First-principles data

1. PtAu4 in Im-3m: DFT-LDA volume 20.4 Å³ per atom
2. SiO2 in C2221, +1% uniaxial strain along [001]: PET-OMAD-S (machine-learned potential) volume 15.5 Å³ per atom; vs experiment: unstrained SiO2 (C2221): volume 15.08 Å³/atom (diffraction)
3. Co2AgPd in #187, uniaxial [1-100] strain of +1.6%: MACE-MPA-0 (machine-learned potential) energy relative to the unstrained cell 1.901 meV/atom, uniaxial stress, positive in tension 2.698 GPa
4. TaNb4VN6 in #123, under 2.5 GPa pressure: MACE-MPA-0 (machine-learned potential) volume 10.7 Å³ per atom
5. GeSiO4 in #4, biaxially strained by +0.75% in the (001) plane: GGA-PBE electron effective mass 0.57 electron masses
6. rutile VO2 in P42/mnm: GGA-PBE volume 9.9 Å³ per atom; vs experiment: volume 9.77 Å³/atom (diffraction)
7. WMo3S8 in P-6m2, -1.5% uniaxial strain along [11-20]: r²SCAN (remark: doubtful) electron effective mass 0.56 electron masses
8. Rb2WHgF6 in #225: SevenNet-l3i5 (machine-learned potential) elastic constant C11 31.28 GPa, elastic constant C12 7.12 GPa, elastic constant C44 -5.79 GPa
9. In5N2P3 in #44, uniaxial [100] strain of -2.25%: GGA-PBEsol energy relative to the unstrained cell 3.593 meV/atom, uniaxial stress, positive in tension -2.413 GPa
10. tetragonal perovskite PbTiO3: MACE-MPA-0+D3(BJ) (machine-learned potential) volume 13.5 Å³ per atom; vs experiment: volume 12.63 Å³/atom (diffraction)
11. HfTi3O8 in C222: GFN1-xTB (tight binding) (remark: doubtful) hole mass (harmonic mean over directions) 3.734 m_e
12. Ca2Nb2O7 in #36: SevenNet-l3i5 (machine-learned potential) lowest optical phonon at the zone centre (negative if imaginary) 52.89 cm⁻¹